Ti3NbIn2N2 (P3m1, No. 156) was studied in PBEsol, where its volume equals 14.3 Å³/atom.
In the lab, Zn4B6O12Se (I-43m) shows a band gap of 4.42 eV (optical). Within HSE06, Zn4B6O12Se (I-43m) is found to have a computed band gap of 6.19 eV.
Within r2SCAN, Al2Si2O7 (C2/c) is found to have a share of the positive part of the expansion at 300 K that modes with a negative Grüneisen parameter cancel, by r2SCAN of 16 % and a mean linear thermal expansion at 300 K in the full quasi-harmonic approximation by r2SCAN of 2.1 10⁻⁶/K.
Y9Al5S21 (R3) was studied in HSE06, where its density equals 3.65 g/cm³ and its energy above competing phases equals 8 meV/atom.
Within r2SCAN+rVV10, Ti3SnO (Cmcm, No. 63) is found to have a volume of 14.7 Å³/atom.
KBaSb (P-62m) was studied in HSE06, where its computed least direct gap equals 1.21 eV.
Within strained cells' levels (r2SCAN, without spin-orbit coupling), K2ThS3 (C2/m, No. 12) is found to have an electrons' deformation potential of 2.9 eV.
Within HSE06, Ba2LuBiO6 (R-3, No. 148) is found to have a computed least direct gap of 3.52 eV.
Within a thermal average over PBEsol's bands (fitted to HSE06's, with spin-orbit coupling), ZnSe is found to have a holes' conductivity mass on HSE06's bands of 0.664 mₑ.
The (10-1) surface of SrGa2O4 (P21/c) was studied in r2SCAN, where its surface energy equals 1.19 J/m2.
When LiCN (Pnma) is measured, the formation enthalpy is -121 kJ/mol. LiCN (Pnma) was studied in r2SCAN, where its formation energy equals -0.33 eV/atom.
Within HSE06, on the structure from r2SCANh, of the electrons alone, at long wavelengths, AgZn2BO4 (I-42m, No. 121) is found to have a refractive index in HSE06 of 1.978 and a birefringence in HSE06 of 0.040.